Simulation summary

Measurements on KTcO4 (I41/a) at ambient pressure find a volume of 16.99 Å³/atom (diffraction). At the DFT-LDA level, scheelite-type potassium pertechnetate (under an applied pressure of 6 GPa) shows an atomic volume of 14 Å3/atom. According to r2SCAN meta-GGA, Ta4VC5 (C2/m) (at 9 GPa) has an a-axis length of 10.29 angstrom, a b of 3.097 angstrom, a c-axis length of 7.587 angstrom, a density ρ of 13.17 g/cm³, a nearest-neighbor distance averaged over all atoms of 2.150 angstrom and a shortest V–neighbor distance in the first coordination shell of 2.163 angstrom. According to DFT (PBE), Re2MoO9 (P4/mmm) has an atomic volume of 14 Å3/atom. According to DFT (PBEsol), BaHg2P2 (I4/mmm) has a heat of formation of -0.4 eV atom⁻¹. According to DFT (PBE), In4GaAlAs6 (P3m1) ((0001)-plane biaxial strain: +2.4%) (remark: doubtful: the gap is so narrow that the bands may be crossed or inverted) has a computed band gap of 0.1 eV. At the PET-OMAD-S (machine-learned potential) level, Sn2Si3CGe4 (Imm2) shows an atomic volume of 21 Å3/atom. At the rVV10 level, WHfSTe3 (P3m1) (lattice fixed to that of WMoSTe3) shows a nearest-neighbor distance averaged over all atoms of 2.730 angstrom and a ⟨d_NN⟩ (Hf site, 6-fold coordination) of 2.886 angstrom. Experiment gives V2S5 (phase not stated) a density of 3 g/cm³ (288 to 298 K). According to DFT (PBE), divanadium pentasulfide (I4/mmm) has a density ρ of 2.125 g/cm³, a nearest-neighbor distance averaged over all atoms of 2.204 angstrom, an a-axis length of 6.132 angstrom, a c-axis length of 10.90 angstrom and a ⟨d_NN⟩ (S site, 2-fold coordination) of 2.224 angstrom. According to optB88-vdW, molybdenum diarsenide (C2/m) (input structure in space group C2/m) has an electronic DOS in a window of about ±0.2 eV centered on the Fermi energy of 0.351 states/eV per atom. At the DFT (PBE) level, Mn6AuGaC2 (P4/mmm) shows a lowest optical phonon frequency at Γ (imaginary shown as negative) of 91.79 cm⁻¹. According to r2SCAN+D3(BJ), Al7PAs6 (R3) has a computed min. direct gap of 2.355 eV. In the lab, unstrained ZnS (4-layer polytype, P63mc) shows a volume of 19.81 Å³/atom (diffraction). At the PET-OMat-S (machine-learned potential) level, 6H-zinc(II) sulfide (P63mc) ((0001)-plane biaxial strain: -3%) shows an atomic volume of 19 Å3/atom. At the PBEsol+D3 level, wurtzite AlN (P63mc) (-1.6% uniaxial strain along [0001]) shows a lowest optical phonon frequency at Γ (imaginary shown as negative) of 241.9 cm⁻¹. As measured, Mg3Sb2 (P-3m1) has a volume of 26.18 Å³/atom (diffraction). At the PET-OMat-S (machine-learned potential) level, magnesium antimonide (Pn-3m) shows an atomic volume of 30 Å3/atom. According to DFT (PBE), InScO3 (C2/m) has a CBM effective mass of 0.41 m_e. According to PBE+U, tetragonal rutile vanadium dioxide (under an applied pressure of 3 GPa) has a magnetic moment of 0.3 μ_B/atom. At the DFT (PBEsol) level, Nb2WCN2 (P3m1) (uniaxially strained by +1.6% along [0001]) shows an electronic DOS in a window of about ±0.2 eV centered on the Fermi energy of 0.164 states/eV per atom. At the PET-OMat-S+D3(BJ) (machine-learned potential) level, HfGe2TiO8 (Pmm2) (+1% uniaxial strain along [010]) shows an atomic volume of 11 Å3/atom. At the WC level, Pd2HgNiO4 (C2/m) shows an electronic DOS in a window of about ±0.2 eV centered on the Fermi energy of 0.414 states/eV per atom. According to DFT-LDA, AgCuNiIn (F-43m) has an electronic DOS in a window of about ±0.2 eV centered on the Fermi energy of 0.411 states/eV per atom and a mean carrier speed at the Fermi energy of 8.562 10⁵ m/s. According to DFT (PBEsol), La2S2Te (I4/mmm) (under an applied pressure of 2 GPa) has a directionally averaged hole effective mass (harmonic mean) of 0.327 m_e. At the vdW-DF-cx level, TaWMo2Se8 (Pmm2) shows an electronic DOS in a window of about ±0.4 eV centered on the Fermi energy of 0.241 states/eV per atom. According to DFT-LDA, ordered Sc0.5In0.5N (P4/mmm) (uniaxially strained by -0.5% along [001]) has an E_strain of 0.295 meV atom⁻¹ and a stress along the uniaxial loading direction (positive for tension) of -1.372 GPa. According to r2SCAN meta-GGA, luzonite Al0.25Ga0.75As has a directionally averaged hole effective mass (harmonic mean) of 0.158 m_e.